First-principles data

ordered Mg0.8Zn0.2Te [R3m]
functional: r2SCAN+rVV10
κph,a (300 K, r2SCAN BTE): 9.13 W/(m K)
phonon thermal conductivity along b at room temperature from r²SCAN Boltzmann transport calculations: 9.13 W/(m K)
c-axis lattice thermal conductivity at room temperature from the Boltzmann transport equation with r2SCAN: 7.69 W/(m K)
phonon MFP at 50% of cumulative κL at room temperature from the Boltzmann transport equation with r2SCAN: 74.7 nm
κL (avg., isotopically pure, 300 K, r2SCAN-BTE): 8.98 W/(m K)
4ph scattering rate Γ_4ph normalised by the total rate for heat-carrying modes at room temperature (BTE with r2SCAN force constants): 17.1 %

Pb2CrO5 [C2/m]
functional: HSE06
theoretical energy gap: 2.65 eV
observed: Pb2CrO5 (C2/m): band gap 2.4 eV (film, spectral photoconductivity)

W3Ni2N [P4_132], (321) slab, no spin
functional: r2SCAN
specific surface energy: 3.15 J m-2

CaZn2P2 [P-3m1]
functional: AMSET without the carriers' screening of phonons (r2SCAN's bands fitted to HSE06's, with spin-orbit coupling)
AMSET-calculated electron mobility μe at 600 K: 48 cm²/(V s)
maximum n-type power factor at 600 K (AMSET): 29.3 μW/(cm K²)
Seebeck coefficient calculated with AMSET at 600 K and an electron concentration of 10¹⁹ cm⁻³: -395 μV/K
maximum n-type thermoelectric figure of merit at 600 K for an assumed κL: 0.94
AMSET electron mobility along the second-best axis at 600 K: 67 cm²/(V s)
intrinsic electron–polar-phonon scattering rate at 600 K: 96.5 per ps

AuI2 [P-1]
functional: r2SCAN+rVV10
modulus of elasticity in shear: 7 GPa
Young's modulus of elasticity: 19 GPa

TiO [Fm-3m]
functional: r2SCAN
modulus of elasticity in shear: 71 GPa
Young's modulus of elasticity: 189 GPa

Li5Mg2Ag5 [C2/m]
functional: r2SCAN, intrinsic part, bands filled at 300 K
remark: two meshes differ by 54
collinear spin Hall conductivity from r2SCAN with spins parallel to the spin current: 102 ħ/e S/cm

K2ZnSnTe4 [I-42m]
functional: derived from AMSET without the carriers' screening of phonons (r2SCAN's bands fitted to HSE06's, with spin-orbit coupling), and from the phonons' Boltzmann equation (r2SCAN+rVV10)
peak p-type ZT at 900 K with the lattice thermal conductivity scaled from 300 K: 1.319